{"compound": "HfTa3Se5O3", "space_group": "Pmm2", "method": "r²SCAN", "electronic DOS in a window of about ±0.4 eV centered on the Fermi energy [states/eV per atom]": 0.256}
{"compound": "ordered AlP0.5As0.5", "space_group": "R3m", "system": "+3% uniaxial strain along [0001]", "method": "HSE06@PBE", "theoretical minimum vertical band gap [eV]": 2.715}
{"compound": "PdBi intermetallic", "space_group": "Fm-3m", "method": "r²SCAN", "electronic DOS in a window of about ±0.2 eV centered on the Fermi energy [states/eV per atom]": 0.496, "Fermi-surface average of v_F [10⁵ m/s]": 11.08}
{"compound": "Pd2SeS3", "space_group": "Pc", "system": "+0.8% biaxial strain in the (001) plane", "method": "rev-vdW-DF2", "average volume per atom [Å^3/atom]": 19.8}
{"compound": "TiAl", "space_group": "P4/nmm", "system": "-0.5% uniaxial strain along [100]", "method": "vdW-DF-cx", "electronic DOS in a window of about ±0.2 eV centered on the Fermi energy [states/eV per atom]": 0.923, "Fermi-surface average of v_F [10⁵ m/s]": 2.701, "strain energy [meV per atom]": 0.182, "uniaxial stress (tension positive) [GPa]": -0.871}
{"compound": "CdHgZn2S4", "space_group": "Cm", "method": "Stillinger-Weber (force field)", "remark": "without LO-TO splitting", "ω_max(Γ) [1/cm]": 450}
{"compound": "murashkoite (FeP)", "system": "+2% biaxial strain in the (010) plane", "method": "PBEsol", "unit cell dimension a [Å]": 5.205, "cell length b [Å]": 2.953, "c-axis lattice parameter [Å]": 5.830, "ρ [g cm⁻³]": 6.436, "mean NN distance [Å]": 2.231, "shortest P–X distance (X in the first shell) [Å]": 2.231, "measured": "FeP (Pnma): a = 5.099, b = 3.251, c = 5.695 Å (diffraction, on the paper's own axes); unstrained FeP (orthorhombic, Pnma): density 6.07 g/cm³"}
{"compound": "tin mercury selenide (Sn3HgSe4)", "space_group": "R-3m", "method": "HSE06", "theoretical electronic band gap [eV]": 0.00}
{"compound": "GdRh3B", "space_group": "Pm-3m", "system": "+3% shear strain between [110] and [001]", "method": "PBEsol", "electronic DOS in a window of about ±0.2 eV centered on the Fermi energy [states/eV per atom]": 0.686, "spin polarization near E_F [%]": -0.01, "largest atomic spin magnetic moment [μB]": 6.806, "strain energy [meV per atom]": 2.875, "stress in shear [GPa]": 2.122}
{"compound": "ordered InAs0.5Sb0.5", "space_group": "P-4m2", "method": "PBEsol", "average volume per atom [Å^3/atom]": 31.1}
{"compound": "TiNbRuCo intermetallic", "space_group": "P4mm", "method": "PBE", "electronic DOS in a window of about ±0.2 eV centered on the Fermi energy [states/eV per atom]": 0.724, "Fermi-surface average of v_F [10⁵ m/s]": 2.964, "spin polarization near E_F [%]": 21.83, "largest atomic spin magnetic moment [μB]": 1.283, "free-carrier plasma energy averaged over all directions [eV]": 4.242, "bare in-plane plasma frequency ω_p,ab [eV]": 4.458}
{"compound": "hexagonal Na3Sb", "space_group": "P63/mmc", "system": "-0.75% biaxial strain in the (0001) plane", "method": "PET-OMAD-S (machine-learned potential)", "strain energy [meV per atom]": 0.570, "average in-plane stress (tensile positive) [GPa]": -0.430}
{"compound": "ordered SnS0.5Se0.5", "space_group": "Pmm2", "system": "-2% biaxial strain in the (001) plane", "method": "PBE", "average volume per atom [Å^3/atom]": 26.2}
{"compound": "PbZn2S2Se", "space_group": "P3m1", "method": "WC", "remark": "doubtful: it includes the strain energy of another functional's geometry", "E_form [eV/atom]": -0.59}
{"compound": "ordered Sn0.5Ge0.5", "space_group": "I-4m2", "system": "-1% biaxial strain in the (110) plane", "method": "PET-OMAD-S (machine-learned potential)", "strain energy [meV per atom]": 1.586, "average in-plane stress (tensile positive) [GPa]": -1.145}
{"compound": "antiperovskite Fe3PdN", "method": "PBE", "average volume per atom [Å^3/atom]": 11.5}
{"compound": "In4Ga2P3Sb3", "space_group": "Cm", "system": "-0.8% biaxial strain in the (001) plane", "method": "PBEsol", "strain energy [meV per atom]": 1.071, "average in-plane stress (tensile positive) [GPa]": -0.746}
{"compound": "Ge2SeTe", "space_group": "Cm", "system": "+1.2% shear strain between [100] and [010]", "method": "SevenNet-l3i5 (machine-learned potential)", "remark": "doubtful: a label or description may not fit the structure that was computed", "strain energy [meV per atom]": 0.091, "stress in shear [GPa]": 0.091}
{"compound": "indium scandium nitride (In5ScN6)", "space_group": "Cm", "method": "GFN1-xTB (tight binding)", "lowest optical-branch frequency at the BZ center (negative for an imaginary mode) [1/cm]": 60.02}
{"compound": "PbRuO3S", "space_group": "Amm2", "method": "PBE", "electronic DOS in a window of about ±0.2 eV centered on the Fermi energy [states/eV per atom]": 0.587, "spin polarization near E_F [%]": -11.32, "largest atomic spin magnetic moment [μB]": 0.951}
{"compound": "InI", "system": "sheet, +0.8% biaxial strain in its plane", "method": "HSEsol", "theoretical minimum vertical band gap [eV]": 2.547}
{"compound": "BaHg", "space_group": "Pm-3m", "method": "PET-OMAD-S (machine-learned potential)", "average volume per atom [Å^3/atom]": 34.4}
{"compound": "rhombohedral perovskite BiAlO3", "method": "PBEsol", "average volume per atom [Å^3/atom]": 11.0}
{"compound": "BP", "space_group": "Fm-3m", "method": "GFN1-xTB (tight binding)", "electronic DOS in a window of about ±0.2 eV centered on the Fermi energy [states/eV per atom]": 0.385, "Fermi-surface average of v_F [10⁵ m/s]": 11.15, "energy relative to wurtzite [meV per atom]": 938.9}
{"compound": "tantalum chromium aluminum carbide (Ta5Cr3Al2C6)", "space_group": "P3m1", "system": "+1.5% biaxial strain in the (0001) plane", "method": "PBE", "unit cell dimension a [Å]": 3.129, "c-axis lattice parameter [Å]": 23.01, "ρ [g cm⁻³]": 10.10, "mean NN distance [Å]": 2.234, "shortest Cr–X distance (X in the first shell) [Å]": 2.098, "maximum first-shell bond length around chromium [Å]": 2.160}
{"compound": "SiC", "space_group": "P63/mmc", "method": "PBE", "unit cell dimension a [Å]": 2.872, "c-axis lattice parameter [Å]": 4.755, "ρ [g cm⁻³]": 3.921, "mean NN distance [Å]": 2.040, "shortest C–X distance (X in the first shell) [Å]": 2.040, "maximum first-shell bond length around carbon [Å]": 2.040, "measured": "SiC (4-layer polytype, P63mc): density 3.2 g/cm³ (ceramic, sintered, mixed 4H/6H, powder with 1.69 wt% O)"}
{"compound": "orthorhombic tridymite (SiO2)", "space_group": "C2221", "system": "+1.6% uniaxial strain along [100]", "method": "PBE", "remark": "doubtful", "lowest optical-branch frequency at the BZ center (negative for an imaginary mode) [1/cm]": 24.74}
{"compound": "ordered Mg0.875Zn0.125O", "space_group": "P2/m", "system": "+2.4% shear strain between [100] and [010]", "method": "PBEsol", "strain energy [meV per atom]": 2.060, "stress in shear [GPa]": 2.937}
{"compound": "Fe5PtNi4", "space_group": "P4/mmm", "system": "+3.6% shear strain between [100] and [001]", "method": "PBEsol", "electronic DOS in a window of about ±0.2 eV centered on the Fermi energy [states/eV per atom]": 0.655, "spin polarization near E_F [%]": -44.36, "largest atomic spin magnetic moment [μB]": 2.633, "strain energy [meV per atom]": 6.469, "stress in shear [GPa]": 5.031}
{"compound": "SnCdTe2", "space_group": "R-3m", "method": "PBEsol", "average volume per atom [Å^3/atom]": 28.9}
{"compound": "CuAu-ordered Ga2AsSb", "space_group": "P-4m2", "system": "+2.4% biaxial strain in the (001) plane, other dimensions held", "method": "MACE-MPA-0 (machine-learned potential)", "lowest optical-branch frequency at the BZ center (negative for an imaginary mode) [1/cm]": 68.53}
{"compound": "ferroelectric orthorhombic HfO2", "system": "+3% biaxial strain in the (001) plane", "method": "PBEsol", "unit cell dimension a [Å]": 5.361, "cell length b [Å]": 5.148, "c-axis lattice parameter [Å]": 4.938, "ρ [g cm⁻³]": 10.26, "mean NN distance [Å]": 2.070, "shortest Hf–X distance (X in the first shell) [Å]": 2.050, "measured": "unstrained HfO2 (tetragonal, P42/nmc): density 10 g/cm³"}